Simulation summary

* Sr2CrWO6 double perovskite [I4/m, tetragonal]: GGA-PBEsol density 7.169 g/cm³, mean distance to the nearest neighbour 2.102 Å, lattice constant a 5.498 Å, lattice constant c 7.772 Å, mean distance from the Cr site to its 6 nearest neighbours 1.944 Å; vs lab value: a = 5.526, c = 7.814 Å (10 K, neutron powder diffraction)
* HfSi2GeO8 [Cmm2]: r2SCAN meta-GGA density 6.478 g/cm³, mean distance to the nearest neighbour 1.817 Å, lattice constant a 6.113 Å, lattice constant b 6.315 Å, lattice constant c 5.781 Å, mean distance from the Si site to its 6 nearest neighbours 1.813 Å
* Zn3S2Se [Cmc21]: r2SCAN meta-GGA density 4.560 g/cm³, mean distance to the nearest neighbour 2.355 Å, lattice constant a 11.61 Å, lattice constant b 6.700 Å, lattice constant c 6.351 Å, mean distance from the Zn site to its 4 nearest neighbours 2.375 Å
* Cu2Zn3 [P-3m1]: r2SCAN meta-GGA density 7.587 g/cm³, mean distance to the nearest neighbour 2.451 Å, lattice constant a 4.065 Å, lattice constant c 4.943 Å, mean distance from the Zn site to its first shell of neighbours 2.647 Å
* CaReF6 [R-3, rhombohedral]: r2SCAN meta-GGA density 4.283 g/cm³, mean distance to the nearest neighbour 1.995 Å, lattice constant a 5.566 Å, lattice constant c 14.75 Å, mean distance from the Ca site to its 6 nearest neighbours 2.251 Å
* CrCo2 [P6_3/mmc, hexagonal]: GGA-PBEsol density 9.118 g/cm³, mean distance to the nearest neighbour 2.408 Å, lattice constant a 2.448 Å, lattice constant c 11.92 Å, mean distance from the Co site to its 12 nearest neighbours 2.451 Å
* NaLiAl2Te4 [I-4]: HSE06 hybrid DFT density 3.820 g/cm³, mean distance to the nearest neighbour 2.700 Å, lattice constant a 6.728 Å, lattice constant c 11.41 Å, mean distance from the Al site to its 4 nearest neighbours 2.623 Å
* ordered WTe0.25Se1.75 [Cm, monoclinic]: r2SCAN+rVV10 density 9.188 g/cm³, mean distance to the nearest neighbour 2.546 Å, lattice constant a 27.31 Å, lattice constant b 3.329 Å, lattice constant c 5.760 Å, β of the conventional cell 102.1 °
* ordered HgS0.25Te0.75 [Pmm2, orthorhombic]: r2SCAN meta-GGA density 7.671 g/cm³, mean distance to the nearest neighbour 2.712 Å, lattice constant a 4.540 Å, lattice constant b 9.105 Å, lattice constant c 6.374 Å, mean distance from the Hg site to its 4 nearest neighbours 2.780 Å
* CuFeS2 [C2, monoclinic]: GGA-PBEsol density 4.819 g/cm³, mean distance to the nearest neighbour 2.144 Å, mean distance from Fe to its 4 nearest neighbours 2.114 Å; vs lab value: CuFeS2 (chalcopyrite, I-42d): density 4.088 g/cm³
* SrSc2TiO6 [P-3m1, trigonal]: r2SCAN meta-GGA density 4.082 g/cm³, mean distance to the nearest neighbour 2.066 Å, lattice constant a 3.569 Å, lattice constant c 11.85 Å, mean distance from the Ti site to its 8 nearest neighbours 2.142 Å
* Cs2TlTaSe4 [I-42m, tetragonal]: HSE06 hybrid DFT density 5.198 g/cm³, mean distance to the nearest neighbour 2.808 Å, lattice constant a 8.777 Å, lattice constant c 8.022 Å, mean distance from Cs to its 4 nearest neighbours 3.627 Å
* NaInSe2 [I-42d, tetragonal]: r2SCAN meta-GGA density 4.041 g/cm³, mean distance to the nearest neighbour 2.667 Å, lattice constant a 6.754 Å, lattice constant c 10.66 Å, mean distance from In to its 4 nearest neighbours 2.594 Å
* chalcopyrite CuInS2: HSE06 hybrid DFT density 4.673 g/cm³, mean distance to the nearest neighbour 2.378 Å, lattice constant a 5.551 Å, lattice constant c 11.19 Å, mean distance from In to its 4 nearest neighbours 2.478 Å; vs lab value: density 4.71 g/cm³ (chalcopyrite), a = 5.528, c = 11.08 Å (chalcopyrite, 298 K)
* LaPdPb2Si [I4mm, tetragonal]: r2SCAN meta-GGA density 9.241 g/cm³, mean distance to the nearest neighbour 2.724 Å, lattice constant a 4.793 Å, lattice constant c 10.76 Å, mean distance from the Pb site to its 4 nearest neighbours 2.854 Å
* Ta3W6Nb2Mo [Immm, orthorhombic]: r2SCAN meta-GGA density 16.09 g/cm³, mean distance to the nearest neighbour 2.765 Å, lattice constant a 4.525 Å, lattice constant b 9.107 Å, lattice constant c 9.655 Å, mean distance from Mo to its 8 nearest neighbours 2.761 Å
* InSb [P42/mnm]: r2SCAN meta-GGA density 5.279 g/cm³, mean distance to the nearest neighbour 2.824 Å, lattice constant a 8.007 Å, lattice constant c 4.644 Å, mean distance from the In site to its 4 nearest neighbours 2.845 Å; vs lab value: InSb (F-43m): density 5.77 g/cm³ (300 K)
* CaPt2SiGe [I4mm, tetragonal]: r2SCAN meta-GGA density 9.709 g/cm³, mean distance to the nearest neighbour 2.595 Å, lattice constant a 4.275 Å, lattice constant c 9.937 Å, mean distance from the Pt site to its 4 nearest neighbours 2.475 Å
* CrMn2Ni [Fm-3m, cubic], (001) in-plane biaxial strain of +1.2%: GGA-PBEsol (remark: doubtful) density 8.087 g/cm³, mean distance to the nearest neighbour 2.451 Å, shortest distance from Mn to its first shell of neighbours 2.451 Å, longest distance from Mn to its first shell of neighbours 2.451 Å, strain normal to the (001) plane -1.683 %
* ZrNb3C4 [Cmmm, orthorhombic]: r2SCAN meta-GGA density 7.448 g/cm³, mean distance to the nearest neighbour 2.251 Å, lattice constant a 6.416 Å, lattice constant b 9.068 Å, lattice constant c 3.203 Å, mean distance from the Nb site to its 6 nearest neighbours 2.256 Å
* γ′-Ni3Al, (110) in-plane biaxial strain of +1.2%: r2SCAN meta-GGA density 7.562 g/cm³, mean distance to the nearest neighbour 2.476 Å, shortest distance from Ni to its first shell of neighbours 2.476 Å, longest distance from Ni to its first shell of neighbours 2.523 Å, strain normal to the (110) plane -0.695 %; vs lab value: unstrained Ni3Al (Pm-3m): density 7.293 g/cm³ (X-ray)
* Mg2HfO4 [Imma, orthorhombic]: r2SCAN meta-GGA density 5.901 g/cm³, mean distance to the nearest neighbour 2.031 Å, lattice constant a 6.042 Å, lattice constant b 6.267 Å, lattice constant c 8.654 Å, mean distance from the Hf site to its 6 nearest neighbours 2.086 Å
* ordered Cd0.75Zn0.25O [R3m, rhombohedral]: r2SCAN meta-GGA density 6.419 g/cm³, mean distance to the nearest neighbour 2.103 Å, lattice constant a 3.466 Å, lattice constant c 34.81 Å, mean distance from the O site to its 4 nearest neighbours 2.144 Å
* Sc2CuRu [P4/mmm]: GGA-PBEsol density 6.537 g/cm³, mean distance to the nearest neighbour 2.759 Å, mean distance from Ru to its 8 nearest neighbours 2.759 Å, mean distance from Cu to its 8 nearest neighbours 2.759 Å